First-principles data

cadmium tin magnesium oxide CdSnMg₂O₄ [Pmm2, no. 25]
functional: PBEsol
volume: 17 Å³ per atom

Hg3S2Te [Cc], Cc order
functional: r2SCAN
volume: 29 Å³ per atom

HfAlN [P4/nmm]
functional: PBEsol
elastic constant C33: 139.4 GPa
elastic constant C44: 73.31 GPa
Poisson's ratio (Hill average): 0.230
longitudinal speed of sound in a polycrystal: 5.351 km/s
transverse speed of sound in a polycrystal: 3.170 km/s
elastic Debye temperature: 441.3 K

lutetium gold arsenide LuAu₃As₂ [C2/m, no. 12]
functional: SG4
density of states within about 0.4 eV of the Fermi level: 0.233 states/eV per atom

Ca₂Au₂Ga₃Al intermetallic [Cm, no. 8], uniaxially strained by +1.2% along [100]
functional: r2SCAN
density of states within about 0.2 eV of the Fermi level: 0.279 states/eV per atom
energy relative to the unstrained cell: 0.883 meV/atom
uniaxial stress, positive in tension: 1.415 GPa

Pb4SnSe2Te3 [R-3m], +2.25% biaxial strain in the (0001) plane
functional: PBEsol
energy relative to the unstrained cell: 6.171 meV/atom
mean in-plane stress, positive in tension: 1.393 GPa

lithium silver tantalum selenide LiAg₂TaSe₄ [I-4, no. 82]
functional: PBEsol
hole mass (harmonic mean over directions): 0.785 m_e

manganese nitride Mn₃N₂ [I4/mmm, no. 139]
functional: PBEsol
remark: not the ground state
density of states within about 0.2 eV of the Fermi level: 0.704 states/eV per atom
spin polarisation near the Fermi level: -32.31 %
largest spin moment on one atom: 2.721 μB
experiment: ordered moment 3.4 μB (for Mn, 11 K, neutron powder diffraction)

yttrium scandium nitride YScN₂ [C2/m, no. 12], uniaxially strained by -3% along [010]
functional: PBEsol
energy relative to the unstrained cell: 12.55 meV/atom
uniaxial stress, positive in tension: -10.54 GPa

GdAgOS [P4/nmm, no. 129], at the lattice parameters of GdAgOSe
functional: DD-r2SCANH
largest spin moment on one atom: 6.946 μB

Ga₇AlTe₂Se₆ [P3m1, no. 156], at p = 2 GPa
functional: PET-MAD-S 1.6+D3(BJ) (machine-learned potential)
volume: 24 Å³ per atom

Ba₃SrMg₄ intermetallic [P4/mmm, no. 123]
functional: LDA
volume: 36 Å³ per atom

TiSn₂Se₃S₃ [R3, no. 146]
functional: HSE06+D3(BJ)
remark: doubtful: it includes the strain energy of another functional's geometry
formation energy: -0.7 eV per atom

cubic double perovskite Ba₂BiTaO₆
functional: AM05
volume: 16 Å³ per atom

YZnSn intermetallic [P6₃/mmc, no. 194]
functional: r2SCAN
formation energy: -0.7 eV per atom

Pd₄Ag₅ intermetallic [Immm, no. 71], ε_biax = +1.5% in the (100) plane
functional: r2SCAN
longest distance from Ag to its first shell of neighbours: 2.942 Å
strain normal to the (100) plane: -1.315 %